How well do first-principles methods describe RbVBr3 (P63cm)?

Volume: expt.: 29.30 Å³/atom (diffraction) | calculated: r2SCAN+U+rVV10 29.62 Å³/atom